Simulation summary

tetragonal TiNi2Ga (P4/mmm) by HSEsol (remark: without LO-TO splitting) → highest zone-center phonon frequency 306 cm-1
tetragonal Ti3Cu2Al (P4/mmm) by r²SCAN → bulk modulus 132 GPa
orthorhombic CaSnN2 (Pmmn) by PET-OMat-S (machine-learned potential) → volume 15.8 Å³/atom
tetragonal YbCuIn5 (P4/mmm) by SCAN+rVV10 (remark: doubtful: it includes the strain energy of another functional's geometry) → formation energy -0.35 eV/atom
orthorhombic Ni4AgCu (Amm2) by GGA-PBEsol → volume 11.6 Å³/atom
monoclinic C16H8Br8GaS4Se8 (C2/c), uniaxially strained by -1% along [001] by HSE06+D3(BJ) → calculated band gap 0.00 eV
hexagonal CrFe3 (P-6m2) by r²SCAN (remark: doubtful: it includes the strain energy of another functional's geometry) → formation energy 0.67 eV/atom
cubic PoSe3 (Im-3m), (001) plane strained biaxially by +2.25%, remaining dimensions unchanged by PET-MAD-S 1.6 (machine-learned potential) → energy relative to the unstrained cell 11.78 meV/atom, mean in-plane stress, positive in tension 3.042 GPa
rhombohedral Y6MoO12 (R-3) by r²SCAN (remark: doubtful) → mean electron effective mass 6.18 m_e
monoclinic ruthenium tetraoxide (C2/c), (001) plane strained biaxially by +2%, remaining dimensions unchanged by rev-vdW-DF2 → energy relative to the unstrained cell 0.101 meV/atom, mean in-plane stress, positive in tension 0.477 GPa
tetragonal tantalum monophosphide (I41md), -3% biaxial strain parallel to (100) by r²SCAN → calculated band gap 0.00 eV; vs measured: unstrained TaP (I41md): band gap 0 eV (metallic, no gap)
VCdBr4 (C2/m), spins parallel by rVV10 → net magnetic moment 0.50 μB/atom
tetragonal TiRu5CoAl5 (I-4m2) by PET-OMat-S (machine-learned potential) → shear modulus (Hill average) 98.03 GPa, Young's modulus (Hill average) 251.5 GPa, elastic constant C11 324.3 GPa, elastic constant C12 112.4 GPa, elastic constant C13 136.9 GPa, elastic constant C33 316.4 GPa
orthorhombic TaV4Mo (Cmmm) by HSE (remark: without LO-TO splitting) → highest zone-center phonon frequency 300 cm-1
trigonal CsSnPBr6 (P312) by HSE → calculated band gap 3.00 eV
monoclinic Zr4Mo3 (C2/m) by EAM (force field) → lowest optical phonon at the zone centre (negative if imaginary) 105.3 cm⁻¹
hexagonal Mn3Pb (P63/mmc), under 2 GPa by r²SCAN → lattice constant a 5.910 Å, lattice constant c 4.643 Å, density 8.797 g/cm³, mean distance to the nearest neighbour 2.832 Å, mean distance from the Pb site to its 12 nearest neighbours 2.946 Å
rhombohedral TiReS3Se (R3m) by r2SCAN+D3(BJ) → net magnetic moment 0.12 μB/atom
orthorhombic RuCrP2 (Pmc21) by GGA-PBEsol → lattice constant a 2.992 Å, lattice constant b 6.075 Å, lattice constant c 5.444 Å, density 7.215 g/cm³, mean distance to the nearest neighbour 2.296 Å
Sr5N2Se2 (C2/m) by r²SCAN → formation energy -1.38 eV/atom
monoclinic Mn2Au4Cu3 (C2/m) by PBEsol+DMFT → largest lasting moment of a d shell in the paramagnet 3.822 μB, largest instantaneous moment of a d shell 3.913 μB
tetragonal Pt5PbP (P4/mmm), +1.2% biaxial strain parallel to (110) by r²SCAN → volume 16.7 Å³/atom
monoclinic C5H4N2S2 (P21/m) by HSE06+D3(BJ) → mean electron effective mass 1.37 m_e
orthorhombic Zn2OCl2 (Fddd), +1.5% [001] uniaxial strain, lateral dimensions fixed by MACE-MPA-0+D3(BJ) (machine-learned potential) → energy relative to the unstrained cell 1.600 meV/atom, uniaxial stress, positive in tension 1.982 GPa
trigonal thallous nitrite (P3121), +1.2% biaxial strain parallel to (0001) by HSE → calculated band gap 3.27 eV
cassiterite (tin(IV) oxide) by r²SCAN → elastic constant C33 436.4 GPa, elastic constant C44 99.98 GPa, Poisson's ratio (Hill average) 0.295, longitudinal speed of sound in a polycrystal 7.031 km/s, transverse speed of sound in a polycrystal 3.793 km/s, elastic Debye temperature 548.4 K; vs measured: C33 449.6 GPa (cassiterite (rutile structure), 298 K), C44 103.7 GPa (single crystal), Poisson's ratio 0.29 (single crystal, Voigt-Reuss-Hill average of ultrasonic elastic constants), longitudinal speed of sound 7.14 km/s (rutile, polycrystal), transverse speed of sound 3.81 km/s, Debye temperature 570 K
rhombohedral SrZnSi2O6 (R-3) by HSE → volume 12.0 Å³/atom
orthorhombic Ga10N8AsP (C222) by PET-MAD-S 1.6 (machine-learned potential) → elastic Debye temperature 506.8 K
tetragonal Ir2ZnAl (P42/mmc) by GGA-PBEsol → energy relative to the Fm-3m order 4.345 meV/atom
monoclinic In2SnGeSe4 (P2/m) by GGA-PBEsol → formation energy -0.36 eV/atom
cubic Rb3VTe4 (I-43m), lattice fixed to that of K3VTe4 by HSE → calculated band gap 1.45 eV
pyrochlore bismuth tin oxide, -1% biaxial strain parallel to (110) by HLE16 (remark: doubtful) → mean electron effective mass 2.11 m_e